Computed values

[SCAN] hP12-B₂W: unit-cell parameter a = 2.994 Å, lattice constant c = 13.976 Å; vs expt.: a = 2.983, c = 13.879 Å (diffraction)
[r2SCANh] ZrW2O8 [P213]: unit-cell parameter a = 9.190 Å; vs expt.: a = 9.155 Å (diffraction)
[AM05] antifluorite GeMg₂ [#225]: unit-cell parameter a = 6.370 Å; vs expt.: a = 6.39 Å
[DFT-r2SCAN] low-temperature GeS₂ [#43]: unit-cell parameter a = 11.692 Å, lattice parameter b = 22.731 Å; vs expt.: a = 11.66, b = 22.34, c = 6.86 Å (diffraction, on the paper's own axes)
[HSEsol] C15 Rh₂Sm: unit-cell parameter a = 7.458 Å; vs expt.: a = 7.539 Å (MgCu2 type)
[revPBE+D3] berthierite (FeS₄Sb₂) (remark: D3 may have made this false): unit-cell parameter a = 11.088 Å, lattice parameter b = 3.740 Å, lattice constant c = 13.437 Å; vs expt.: a = 11.401, b = 3.758, c = 14.148 Å (diffraction, on the paper's own axes)
[PBE+D3] monoclinic NbSe₃ [#11]: unit-cell parameter a = 9.921 Å, lattice parameter b = 3.458 Å, lattice constant c = 15.354 Å, β angle = 107.93 deg
[AM05] cubic Bi₄Ge₃O₁₂ [#220]: unit-cell parameter a = 10.568 Å; vs expt.: a = 10.52 Å
[r2SCAN+D4] trirutile NiO₆Ta₂: unit-cell parameter a = 4.718 Å, lattice constant c = 9.076 Å; vs expt.: a = 4.716, c = 9.116 Å (50 K, neutron powder diffraction)
[DFT-PBEsol] C15 GdPt₂: unit-cell parameter a = 7.617 Å; vs expt.: a = 7.635 Å (MgCu2 type, X-ray diffraction)
[optB86b-vdW] B2 AlFe: unit-cell parameter a = 2.858 Å; vs expt.: a = 2.91 Å (diffraction)
[DFT-r2SCAN] tetragonal Ag₂Sc [#139]: unit-cell parameter a = 3.535 Å, lattice constant c = 8.911 Å; vs expt.: a = 3.519, c = 8.992 Å (MoSi2 type)
[HSE06+D3] trigonal Ba₃MgNb₂O₉ [#164]: unit-cell parameter a = 5.712 Å, lattice constant c = 7.013 Å; vs expt.: a = 5.77, c = 7.08 Å (hexagonal perovskite, ceramic, X-ray diffraction)
[MS2] B2 CoZr: unit-cell parameter a = 3.197 Å; vs expt.: a = 3.197 Å (B2)
[DFT-PBEsol] α-As₂Cd₃ [#142]: unit-cell parameter a = 12.602 Å, lattice constant c = 25.430 Å; vs expt.: a = 12.653, c = 25.458 Å (centered tetragonal, single crystal, X-ray diffraction)
[DFT-r2SCAN] AgBiCl₆Cs₂ double perovskite [#225]: unit-cell parameter a = 10.813 Å; vs expt.: a = 10.777 Å (double perovskite)
[DFT-PBE] orthorhombic BiIO₄ [#29]: unit-cell parameter a = 5.724 Å, lattice parameter b = 11.296 Å, lattice constant c = 5.801 Å; vs expt.: a = 5.658, b = 11.039, c = 5.748 Å (296 K, diffraction, on the paper's own axes)
[PBE+D3] monoclinic NaNiO₂: unit-cell parameter a = 5.392 Å, lattice parameter b = 2.842 Å, lattice constant c = 5.535 Å, β angle = 111.02 deg; vs expt.: a = 5.319, b = 2.845, c = 5.583 Å (Rietveld refinement of powder X-ray and neutron diffraction, on the paper's own axes)
[vdW-DF2] Magnéli phase O₇Ti₄: unit-cell parameter a = 5.709 Å, lattice parameter b = 7.048 Å, lattice constant c = 7.251 Å, α = 64.37 deg, β angle = 71.37 deg, unit cell angle ∠(a, b) = 75.32 deg; vs expt.: a = 5.593 Å (X-ray diffraction, on the paper's own axes)
[PBE+D3] monoclinic InKS₂ [#15]: unit-cell parameter a = 10.994 Å, lattice parameter b = 10.992 Å, lattice constant c = 15.064 Å, β angle = 102.16 deg
[r2SCAN+rVV10] scheelite-type BaMoO4 [I41/a]: unit-cell parameter a = 5.586 Å, lattice constant c = 12.656 Å; vs expt.: a = 5.56, c = 12.76 Å (scheelite)
[MS2] hexagonal GaTi₂ [#194]: unit-cell parameter a = 4.493 Å, lattice constant c = 5.438 Å; vs expt.: a = 4.514 Å (B8_2 (Ni2In type))
[r2SCANh] HfPtSn [F-43m]: unit-cell parameter a = 6.333 Å; vs expt.: a = 6.31 Å (diffraction)
[vdW-DF3-opt2] rutile ZnF2 [P42/mnm]: unit-cell parameter a = 4.732 Å, lattice constant c = 3.156 Å; vs expt.: a = 4.72, c = 3.14 Å (rutile)
[HSE06+D3] CoP [Pnma]: unit-cell parameter a = 4.961 Å, lattice parameter b = 3.166 Å, lattice constant c = 5.421 Å; vs expt.: a = 5.6 Å (oP8, on the paper's own axes)
[rVV10] orthorhombic CdCsSe₃Y [#63]: unit-cell parameter a = 4.303 Å, lattice parameter b = 15.857 Å, lattice constant c = 11.209 Å; vs expt.: a = 4.239, b = 15.819, c = 11.064 Å (153 K, diffraction, on the paper's own axes)
[vdW-DF3-opt2] hexagonal BPt₂ [#194]: unit-cell parameter a = 2.925 Å, lattice constant c = 10.372 Å
[RPBE] hexagonal CuDyGe [#186]: unit-cell parameter a = 4.289 Å, lattice constant c = 7.421 Å; vs expt.: a = 4.231, c = 7.179 Å (polycrystal, 300 K, powder XRD)
[rev-vdW-DF2] Ba2B6O9(OH)4 [P21]: unit-cell parameter a = 6.825 Å, lattice parameter b = 8.734 Å, lattice constant c = 8.452 Å, β angle = 100.76 deg
[RPBE] orthorhombic InLiS₂ [#33]: unit-cell parameter a = 7.082 Å, lattice parameter b = 8.286 Å, lattice constant c = 6.674 Å; vs expt.: a = 6.887, b = 8.05, c = 6.474 Å (diffraction, on the paper's own axes)
[BEEF-vdW] monoclinic Mo₄O₁₅Y₂ [#14]: unit-cell parameter a = 7.107 Å, lattice parameter b = 9.677 Å, lattice constant c = 10.718 Å, β angle = 104.81 deg; vs expt.: a = 6.811, b = 9.583, c = 10.512 Å (monoclinic, single crystal, 293 K, single-crystal X-ray diffraction, on the paper's own axes)
[PBE+D3] monoclinic B₃Ba₆S₁₂Sb [#14]: unit-cell parameter a = 12.838 Å, lattice parameter b = 20.983 Å, lattice constant c = 8.314 Å, β angle = 101.52 deg